DFT results

Task: estimate the r2SCANh result for Dy3SbO3 in C2/m (remark: 4f levels left out).
Answer: calculated direct gap Eg^dir 1.62 eV

Q: What does r2SCAN+rVV10 give for RuV2O7 in Cmmm?
A: The maximum atomic magnetic moment μ_max is 0.43 μ_B, the Js is 0.00 T and the energy change from FM to the most stable non-FM ordering is -37.8 meV per magnetic atom.

Task: estimate the DFT-r2SCAN result for TiNb3PS5 in P2_1.
Answer: shear modulus 73 GPa and Young's modulus E 176 GPa

Task: estimate the DFT-r2SCAN result for TmTe in Fm-3m.
Answer: theoretical density 8.87 g/cm3, energy above the convex hull of competing phases 46 meV atom⁻¹ and total DOS at the Fermi energy 0.54 per eV per atom

Task: estimate the derived from diffusion Monte Carlo on cohesion (with LDA's fixed nodes) and from the RPA on formation and cohesion (on r2SCAN's orbitals) result for BaBeSiO4 in P63.
Answer: RPA underestimation of the cohesive energy 0.28 eV per atom

Task: estimate the DFT-r2SCAN result for Mg4Nb2O9 in P-3c1.
Answer: magnetic moment 0.00 μB/atom

Task: estimate the r2SCAN+rVV10 result for Ag2Zn3SiAs4 in P1.
Answer: calculated electronic band gap 0.00 eV

Task: estimate the DFT-r2SCAN result for LaZr3N5 in R3.
Answer: E_form -1.60 eV per atom

Q: What does DFT-r2SCAN give for GeV2O6 in P4_2/mnm?
A: The calculated direct gap Eg^dir is 0.67 eV and the calculated Eg (with SOC) is 0.62 eV.

Task: estimate the DFT-PBEsol result for NbCrMnGaC2 in P-6m2.
Answer: shear modulus 110 GPa and Young's modulus E 278 GPa

Experimentally, Tl2Hg3Te4 (C2/c) has a volume of 31.42 Å³/atom (293 K, diffraction).
Q: What does r2SCAN+rVV10 give for Tl2Hg3Te4 in P2_1?
A: The atomic volume is 32.2 Å3/atom.

Task: estimate the r2SCAN+rVV10 result for Mo5NiP2 in P1 (no spin).
Answer: atomic volume 13.8 Å3/atom

Q: What does r2SCAN+rVV10 give for Cu2CSe3 in C2?
A: The theoretical density is 5.48 g/cm3, the energy above the convex hull of competing phases is 113 meV atom⁻¹, the cohesion energy is 4.04 eV per atom and the total DOS at the Fermi energy is 0.24 per eV per atom.

Q: What does DFT-r2SCAN give for ZrTi2Ni3As in Pmm2 (remark: the magnetic order is undecided)?
A: The magnetic moment is 0.13 μB/atom.

Q: What does DFT-r2SCAN give for AlTi2N3 in P3m1?
A: The E_form is -1.81 eV per atom.

Q: What does DFT-r2SCAN give for ZrTe in I4_1md?
A: The shear modulus is 56 GPa and the Young's modulus E is 142 GPa.